Simulation summary

crystal; space group; system; measured; method; remark; result
CrV2BC2; Cmcm; -; -; PBEsol, at 300 K with vibrations; -; volume at 300 K with vibrations by PBEsol 8.66 Å³ per atom
TlLuMg3S5; P2/m; -; -; r2SCAN+rVV10, harmonic; -; "lowest optical phonon at Γ (negative if imaginary) by r2SCAN 25 cm⁻¹; highest phonon at Γ without the LO shift by r2SCAN 377 cm⁻¹; lowest phonon among the waves that double the cell (negative if imaginary) by r2SCAN 22 cm⁻¹; most imaginary phonon (negative, or 0 if there is none) by r2SCAN 0 cm⁻¹; top of the phonon spectrum by r2SCAN 387 cm⁻¹; mean phonon frequency by r2SCAN 194 cm⁻¹"
LaOSe; I4/mmm; -; -; DFT-PBE; -; magnetic moment 0.0 μB/atom
FeSc3O6; Cm; -; -; DFT (r2SCAN); -; magnetic moment 0.0 μB/atom
PbY3; Pm-3m; -; -; DFT (r2SCAN); -; formation energy -0.4 eV/atom
Ca2NI; P63/mmc; -; -; r2SCANh; -; magnetic moment 0.0 μB/atom
Cs2InBi; Pbcm; -; -; DFT (r2SCAN); -; "density 5.38 g/cm³; energy above competing phases 31 meV/atom; cohesive energy 1.98 eV/atom; states at Fermi level 0.25 per eV per atom"
AlMnCu2 Heusler alloy; -; -; -; DFT-PBEsol; metallic, and in good metals electrons carry most of the heat; "Debye mean of the sound speeds 2.74 km/s; highest sound speed in any direction 6.57 km/s; lowest sound speed in any direction 1.29 km/s; acoustic impedance of a polycrystal 38.3 MRayl; least lattice thermal conductivity at 300 K by Cahill's model 0.99 W/(m K)"
SnHgTl2S4; I-42m; -; -; HSEsol; -; computed band gap 1.4 eV
Ru2Lu; Fd-3m; -; -; DFT (r2SCAN); -; "largest atomic moment 0.19 μB; magnetisation 0.07 T; size of the spin polarisation at Fermi level 41 %; lead of parallel spins over the best other order 3 meV per magnetic atom"
BPS4; I222; start: r²SCAN; BPS4 (alloy, Ibam): band gap 3.3 eV (UV-vis-NIR spectroscopy); G₀W₀@r2SCAN; -; "least direct gap by G0W0 from r2SCAN 4.11 eV; excess of the least direct gap over the band gap by G0W0 from r2SCAN 0.20 eV"
ordered ZrI0.5Br1.5; P3m1; -; -; hybrid DFT (HSE06); -; computed least direct gap 1.40 eV
ZrMgLa2O6; Fm-3m; -; -; DFT (r2SCAN); -; "density 6.24 g/cm³; energy above competing phases 168 meV/atom; cohesive energy 6.67 eV/atom"
Ca2Co3O7; C2/m; -; -; DFT (r2SCAN); the magnetic order is undecided; magnetic moment 0.0 μB/atom
SnGa2Au3; P63/mmc; -; -; DFT (r2SCAN); -; bulk modulus 94 GPa
Re6HfB3; P63mc; -; -; DFT (r2SCAN); -; volume 12 Å³/atom